Computed values

crystal; symmetry; theory; theoretical band gap Eg [eV]; experiment
Ca1 F2 La1 O4 Ta1; No. 2; HSEsol; 5.93; -
Li7AlNb2O10; P-1; PBE0; 6.28; -
Co2 Mg5 O8; No. 71; r2SCAN+U; 1.46; -
post-spinel NaCrTiO4; -; HSE06; 3.19; -
zinc-blende AlP; F-43m; r2SCAN+rVV10; 1.86; band gap = 2.45 eV (zincblende, 298 K, indirect)
Ba2Bi2O7; R-3m; r2SCAN+rVV10; 0.00; -
Na1 P1 Sn1; No. 160; HSE06; 1.18; Na1 P1 Sn1 (P63mc): band gap = 0.95 eV (powder, diffuse reflectance)
monoclinic lanthanum dititanate; -; HSE06; 4.48; band gap = 4.05 eV (layered perovskite, powder, UV-Vis diffuse reflectance)
Cs2 I4 Pd1; No. 123; DD-r2SCANH with spin-orbit coupling; 2.93; -
AgMg26Se26At; R3m; HSEsol; 2.83; -
Ca6Si3O11(OH)2; P-1; HSE06; 6.34; -
In2 S1 Se1; No. 160; HSE06; 1.37; -
Cd23 Pt1 Se24; No. 2; HSE06; 1.03; -
β-InSe; P63/mmc; r2SCAN+rVV10; 0.72; band gap = 1.34 eV (12 K, photoluminescence)
Mn1 Te3 V2; No. 193; HSE06; 1.54; -
zircon-type AmSiO4; -; r2SCAN; 0.27; -